Computed values

- tetragonal Li₂UO₄ [I4/mmm]: CHGNet 0.3.0 (machine-learned potential) atomic volume 14.1 Å^3/atom [experiment: Li2UO4 (Pnma): volume 11.73 Å³/atom (diffraction)]
- monoclinic TiAl₅TaRe₂ [Cm]: PET-OMat-S (machine-learned potential) atomic volume 15.5 Å^3/atom
- chloranil (C₆Cl₄O₂), ε_biax = -1.5% in the (001) plane: r2SCAN+rVV10 atomic volume 16.1 Å^3/atom [experiment: unstrained C6Cl4O2 (P21/c): volume 16.71 Å³/atom (123 K, diffraction)]
- cubic FeGa [Pm-3m]: PBEsol atomic volume 11.6 Å^3/atom [experiment: FeGa (R-3m): volume 13.33 Å³/atom (diffraction)]
- triclinic C₃H₅NS₂ [P-1], 1.5 GPa: rVV10 atomic volume 10.1 Å^3/atom [experiment: C3H5NS2 (P-1) at ambient pressure: volume 11.34 Å³/atom (120 K, diffraction)]
- triclinic NaAgI₆ [P-1], ε_biax = -0.75% in the (001) plane: AM05 (remark: doubtful: it relaxed to a cell whose proportions differ from the given one's by over 8%) atomic volume 40.7 Å^3/atom
- Mg2V2O7 [P-1], -1.5% biaxial strain in the (001) plane: HSE06 atomic volume 12.0 Å^3/atom [experiment: unstrained Mg2V2O7 (P-1): volume 12.13 Å³/atom (diffraction)]
- InGa6P3As4 [R3m]: PET-OMAD-S+D3(BJ) (machine-learned potential) atomic volume 21.7 Å^3/atom
- monoclinic C₂₀H₈S₂ [P2₁/c]: r2SCAN+D3(BJ)-ATM atomic volume 10.6 Å^3/atom [experiment: volume 10.75 Å³/atom (173 K, diffraction)]
- triclinic C₄N₅S₃ [P-1], 4 GPa: rVV10 atomic volume 11.9 Å^3/atom [experiment: C4N5S3 (P-1) at ambient pressure: volume 13.91 Å³/atom (293 K, diffraction)]
- tetragonal ordered Sc₀.₆Ga₀.₄N [I-4m2], ε_biax = -3.6% in the (001) plane: PET-MAD-S 1.6+D3(BJ) (machine-learned potential) atomic volume 12.6 Å^3/atom
- tetragonal Cd₂GeSiN₄ [I-42m]: PBEsol atomic volume 12.4 Å^3/atom
- orthorhombic Pt₅NiGe₃ [Amm2]: PBEsol atomic volume 14.6 Å^3/atom
- C2H4Sb4 [Cc], at 4.5 GPa: PET-MAD-S 1.6+D3(BJ) (machine-learned potential) atomic volume 15.1 Å^3/atom
- chalcopyrite-type ZnSnSb₂, ε_biax = -3% in the (110) plane: r2SCAN atomic volume 30.3 Å^3/atom
- orthorhombic InGa₂BP₄ [Amm2]: PET-OMAD-S (machine-learned potential) atomic volume 19.0 Å^3/atom
- hexagonal Hf₃IrAu₂Al₃ [P-62m], 12 GPa: PBEsol atomic volume 16.4 Å^3/atom
- Sc4SbS3 [Pmm2]: MACE-MPA-0 (machine-learned potential) atomic volume 20.2 Å^3/atom
- InAlSb2 [R3m], -2% biaxial strain in the (0001) plane: r2SCAN atomic volume 31.3 Å^3/atom
- Co3Ni3Ge2Si4 [Pm], at 16 GPa: r2SCAN atomic volume 10.8 Å^3/atom
- V2Fe3Pt3 [Pmmm]: r2SCAN (remark: doubtful) atomic volume 13.7 Å^3/atom
- monoclinic SbInO₃ [Cm]: LDA atomic volume 15.2 Å^3/atom
- monoclinic VPtGe [P2₁/m]: HSE06 atomic volume 14.3 Å^3/atom
- monoclinic Cu₃Fe₂Co [Pm], 4 GPa: PBEsol atomic volume 11.0 Å^3/atom
- rhombohedral BaSrIrMg [R3m]: r2SCAN atomic volume 37.5 Å^3/atom
- Hf₂TlC MAX phase: PET-OMAD-S (machine-learned potential) atomic volume 17.4 Å^3/atom
- orthorhombic V₆MnCo [Cmmm], P4/mmm configuration: MACE-MPA-0 (machine-learned potential) atomic volume 12.6 Å^3/atom
- orthorhombic Y₃Sb₂Se [Immm]: r2SCAN atomic volume 28.0 Å^3/atom
- tetragonal Pt₄Co₄Ge [I4/mmm]: SevenNet-0 (machine-learned potential) atomic volume 13.6 Å^3/atom
- rhombohedral CdGa₄P₄S [R3m], ε_biax = +0.75% in the (10-10) plane: HSE06 atomic volume 21.4 Å^3/atom
- monoclinic Mg₃Cd₂S₂Te₃ [Cm]: r2SCAN atomic volume 29.6 Å^3/atom
- orthorhombic Cr₃C₂ [Cmcm]: PET-MAD-S 1.6 (machine-learned potential) atomic volume 8.8 Å^3/atom [experiment: Cr3C2 (Pnma): volume 8.98 Å³/atom (diffraction)]